Calculations on In2La2LiZn in P-6m2 with PET-OMat-S (machine-learned potential) yield a minimum optical phonon frequency ω_min at the Γ point (imaginary modes negative) of -59.83 cm-1.
Calculations on Ir2NiSi6 in I4/mmm with r2SCAN yield a DOS near EF (about ±0.2 eV) of 0.254 states/eV per atom.
Calculations on quartz (O2Si) in P3_221 (+3% uniaxial strain along [1-100]) with AM05 yield a volume of 14 Å3/atom. Measurements on unstrained O2Si (P3121) find a volume of 12.58 Å³/atom (diffraction).
Calculations on AlGa2O6Y in Cm with PBEsol (remark: doubtful) yield a hole conductivity effective mass (directional harmonic mean) of 5.334 mₑ.
With PBEsol, we obtain for rock-salt PbTe (+2.4% uniaxial strain along [001], other dimensions held) (remark: doubtful) a relative permittivity εr (electronic contribution, averaged over directions) of 30.04 and a n_avg (long-wavelength limit, mean over directions) of 5.481. Experimentally, unstrained PbTe (Fm-3m) has a refractive index of 5.67 (n_infinity, electronic long-wavelength limit). Experimentally, unstrained PbTe (rock-salt, Fm-3m) has an electronic permittivity of 32.6.
Calculations on BiNaO6Zr2 in R3 (+1% biaxial strain in the (10-10) plane) with HSE06@PBE yield a calculated VBM–CBM gap of 4.6 eV.
Calculations on AlAs2TiTl in P-4m2 with PBE yield a DOS near EF (about ±0.2 eV) of 0.778 states/eV per atom.
Calculations on GeO4Si in P-42_1m (+1% uniaxial strain along [001]) with LAK yield a volume of 9 Å3/atom.
With PET-OMat-S (machine-learned potential), we obtain for CMoSi in I4mm a minimum optical phonon frequency ω_min at the Γ point (imaginary modes negative) of 189.1 cm-1.
With LDA, we obtain for CuAu-ordered GaAlN2 in P-4m2 a volume of 11 Å3/atom.
Calculations on Ge2Si2TaW in P4mm with r2SCAN yield a volumetric mass density of 10.63 g/cc, an average nearest-neighbor distance of 2.662 angstrom, a cell length a of 3.294 angstrom, a lattice parameter c of 8.152 angstrom and a Ta-site bond length averaged over the 10 nearest neighbours of 2.712 angstrom.
With AM05, we obtain for Cu3Au-type Pt3Ti (-2.4% biaxial strain in the (001) plane) a DOS near EF (about ±0.2 eV) of 0.388 states/eV per atom, a mean Fermi velocity ⟨vF⟩ of 2.945 10⁵ m/s, an E_strained − E_unstrained of 22.91 meV/atom and a mean in-plane stress (negative in compression) of -10.74 GPa.